DFT results

Pb2SeTe (R-3m) / PET-OMat-S (machine-learned potential) / volume 32.6 Å³/atom
ordered Ge$_{1.5}$Si$_{1.5}$N$_4$ (C2), uniaxial [001] strain of -2.4% / LDA / volume 10.2 Å³/atom
ordered Hf$_{0.5}$Zr$_{0.25}$Ti$_{0.25}$N (P2/m) / GGA-PBE / volume 11.4 Å³/atom
HfTiSi2O8 (Pmmm), -3% biaxial strain in the (010) plane / PET-OMAD-S+D3(BJ) (machine-learned potential) / volume 9.1 Å³/atom
CdSb-type AsZn, uniaxial [010] strain of +1.2% / PET-OMat-S (machine-learned potential) / volume 20.2 Å³/atom [experiment: unstrained AsZn (Pbca): volume 19.46 Å³/atom (100 K, diffraction)]
ordered Zr$_{0.5}$Ti$_{0.5}$TaSi$_2$ (Pmm2) / LDA / volume 15.5 Å³/atom
tetragonal BiBrO, uniaxial [100] strain of +1.5% / MACE-MPA-0+D3(BJ) (machine-learned potential) / volume 20.7 Å³/atom [experiment: unstrained BiBrO (P4/nmm): volume 20.64 Å³/atom (diffraction)]
BaBi$_2$Mg$_2$ (P$\bar{3}$m1) / LDA / volume 32.6 Å³/atom [experiment: volume 33.63 Å³/atom (diffraction)]
ordered Ge$_{0.7}$Si$_{0.3}$ (R3m) / GGA-PBE / volume 22.7 Å³/atom
Zn2HfSiO6 (R3) / PBE+U / volume 10.3 Å³/atom
Fe6Co5Ni (Cmmm), -1% biaxial strain in the (100) plane / GGA-PBE / volume 11.4 Å³/atom
Ba$_2$LaS$_6$Sb (Fm$\bar{3}$m) / PET-OMAD-S (machine-learned potential) / volume 27.2 Å³/atom
SnCuS2 (P4mm) / rev-vdW-DF2 / volume 20.2 Å³/atom
La3TiAl2O9 (Cmmm) / GGA-PBEsol / volume 11.2 Å³/atom
ordered Hf$_{0.5}$Zr$_{0.5}$Se$_2$ (I$\bar{4}$m2) / PET-OMat-S+D3(BJ) (machine-learned potential) / volume 25.2 Å³/atom
Ge$_2$Re (C2/m) / optB86b-vdW / volume 16.4 Å³/atom